Task: estimate the r2SCAN result for SnRhHf (P-62m).
Answer: mean atomic volume 19 Å^3/atom

Task: estimate the r2SCAN0 result for KAsF<sub>6</sub> (R-3m).
Answer: mean atomic volume 14 Å^3/atom
Measurements on KAsF6 (R-3m) find a volume of 14.11 Å³/atom (diffraction).

Task: estimate the PBEsol, fully quasi-harmonic result for orthorhombic HfCaO<sub>3</sub> (Pnma).
Answer: mean linear thermal expansion coefficient at room temperature (full QHA, PBEsol) 8.6 10⁻⁶/K
In the lab, it shows a linear thermal expansion coefficient of 7.28 10⁻⁶/K (298 to 1273 K).

Q: What does HSE06 give for AgHgSBr (Pmma)?
A: The calculated minimum direct band gap is 2.74 eV.

Q: What does r2SCAN+rVV10 give for Cs2TlTaS4 (I-42m)?
A: The mass per unit volume is 4.87 g/cc, the signed distance to the hull of all other phases (positive above) is 36 meV atom⁻¹ and the cohesive energy per atom is 4.33 eV/atom.

Q: What does HSE06 give for ZrCu<sub>3</sub>LiSe<sub>4</sub> (P-43m)?
A: The calculated minimum direct band gap is 2.89 eV.

Task: estimate the r2SCAN result for Ga<sub>5</sub>O<sub>6</sub> (P2/m).
Answer: E<sub>f</sub> -1.8 eV/atom

Task: estimate the r2SCAN result for MnBe<sub>3</sub>N<sub>3</sub> (C222<sub>1</sub>).
Answer: magnetization M 0.0 Bohr magnetons per atom

Q: What does HSEsol give for MgCsSb (P6<sub>3</sub>/mmc)?
A: The magnetization M is 0.0 Bohr magnetons per atom.

Task: estimate the r2SCAN result for Y<sub>2</sub>NaC (P6<sub>3</sub>/mmc).
Answer: maximum atomic magnetic moment μ<sub>max</sub> 0.15 μ_B, saturation magnetisation μ_0M_s 0.17 T, Fermi-level spin polarization magnitude 39 % and E(lowest non-FM order) − E(FM) 29 meV per magnetic atom

Task: estimate the r2SCAN result for KBaW2O6 (P4/mmm) (remark: the magnetic order is undecided).
Answer: maximum atomic magnetic moment μ<sub>max</sub> 0.17 μ_B, saturation magnetisation μ_0M_s 0.00 T, Fermi-level spin polarization magnitude 0.0 % and E(lowest non-FM order) − E(FM) -3 meV per magnetic atom

Q: What does vdW-DF-cx give for MgO<sub>2</sub>H<sub>2</sub> (Fdd2)?
A: The mean atomic volume is 7 Å^3/atom.
Experimentally, MgO2H2 (P-3m1) has a volume of 8.20 Å³/atom (diffraction).